Simulation summary

According to DFT-PBEsol, Hf5Os4Co (P4/mmm, tetragonal) ((001)-plane biaxial strain: +3%, cell clamped out of plane) has a calculated bandgap energy of 0.00 eV.
According to HSE06+D3(BJ), TaMo3S5Te3 (P3m1, trigonal) has a calculated bandgap energy of 0.00 eV.
According to HSEsol, CuGaCl4 (P-1, triclinic) has a calculated bandgap energy of 3.50 eV.
According to DFT-HSE06, SnNi3 (I4/mmm, tetragonal) has a calculated bandgap energy of 0.00 eV. Measurements on SnNi3 (P63/mmc) find a band gap of 0 eV (a metal, no gap).
According to DFT-HSE06, CaH2 (P4/nmm, tetragonal) has a calculated bandgap energy of 3.84 eV.
According to evGW0@r2SCAN, chalcopyrite AgInSe2 ([001] axis strained uniaxially by +1.6%) has a calculated bandgap energy of 0.72 eV. In the lab, unstrained AgInSe2 (chalcopyrite, I-42d) shows a band gap of 1.24 eV (300 K).
According to DFT-HSE06, Rb4IrS4 (C2/m, monoclinic) (in the Cs4IrS4 lattice) (remark: doubtful) has a calculated bandgap energy of 0.78 eV.
According to PBEsol+D3(BJ), C4H3N3 (Pc, monoclinic) (at a pressure of 1.5 GPa) has a calculated bandgap energy of 4.25 eV.
According to DFT-HSE06, LiMnBi (P4/nmm, tetragonal) has a calculated bandgap energy of 1.00 eV.
According to QSGW, La2AlGaO6 (R-3) has a calculated bandgap energy of 6.89 eV.
At the GW (G₀W₀@r2SCAN) level, CIN (Pmmn) shows a calculated bandgap energy of 7.35 eV.
According to rSCAN, Ba2LaSbO6 (R-3, rhombohedral) has a calculated bandgap energy of 4.87 eV.
At the DFT-HSE06 level, SnGeTe3 (P-31m) (-3% biaxial strain in the (0001) plane, other dimensions held) shows a calculated bandgap energy of 0.00 eV.
At the vdW-DF-cx level, SbCl5 (P63/mmc, hexagonal) (at a pressure of 1 GPa) shows a calculated bandgap energy of 1.63 eV.
At the DFT-HSE06 level, Ga5NPAs3 (P1, triclinic) (P1 atomic arrangement with 45% mixed pairs) shows a calculated bandgap energy of 0.72 eV.
At the B3LYP level, PbCd3SeTe3 (Pmm2, orthorhombic) (+1% biaxial strain parallel to (001)) shows a calculated bandgap energy of 2.08 eV.
At the HISS level, Tl2MgFCl3 (Immm) shows a calculated bandgap energy of 3.60 eV.
At the DFT (LDA) level, GaSiO3 (P-31m, trigonal) (+2.25% [1-100]/[0001] shear strain) shows a calculated bandgap energy of 3.78 eV.
At the vdW-DF3-opt2 level, Mo3Se4Te2 (P3m1, trigonal) (at a pressure of 1 GPa) shows a calculated bandgap energy of 0.53 eV.
At the DFT-HSE06 level, Ag8Ni (I4/mmm, tetragonal) ((001)-plane biaxial strain: +3%, cell clamped out of plane) shows a calculated bandgap energy of 0.00 eV.
According to PBEsol+SOC, MnFe3PdPt5 (Pmm2, orthorhombic) (remark: not the ground state) has a calculated bandgap energy of 0.00 eV.
At the DFT-r2SCAN level, γ-Si3N4 (Fd-3m, cubic) (+1.5% biaxial strain parallel to (111)) shows a calculated bandgap energy of 3.65 eV. Experiment gives unstrained Si3N4 (c (cubic), Fd-3m) a band gap of 4.8 eV.
According to DFT-HSE06, Co3Pt4Cu5 (P3m1, trigonal) (+1.5% strain along [11-20], no Poisson relaxation) has a calculated bandgap energy of 0.00 eV.
According to DFT (LDA), Nb4GaC2P (P-6m2, hexagonal) (at a pressure of 3 GPa) has a calculated bandgap energy of 0.00 eV.
At the DFT-r2SCAN level, Y5S6 (C2/m, monoclinic) (+1.12% [010]/[001] shear strain) shows a calculated bandgap energy of 0.00 eV.
At the r2SCAN+SOC level, Hf3TaAu8 (Immm, orthorhombic) shows a calculated bandgap energy of 0.00 eV.
According to r2SCAN+SOC, HoSb2O4Cl (P4/mmm, tetragonal) has a calculated bandgap energy of 1.12 eV.
At the LDA (VWN) level, Na2NbVS4 (P-6m2) shows a calculated bandgap energy of 0.33 eV.
At the DFT-r2SCAN level, AgSnBi2Te4 (P2/m, monoclinic) (at a pressure of 4 GPa) shows a calculated bandgap energy of 0.00 eV.
According to DFT-HSE06, FeCo9Pt2 (P3m1, trigonal) ((11-20)-plane biaxial strain: +3%, cell clamped out of plane) has a calculated bandgap energy of 0.00 eV.
At the DFT-HSE06 level, SiN2 (Pa-3) (-2.4% biaxial strain in the (001) plane) shows a calculated bandgap energy of 7.10 eV.
At the DFT-HSE06 level, Si2GeC3 (Cm, monoclinic) (+1.6% biaxial strain parallel to (100)) shows a calculated bandgap energy of 2.57 eV.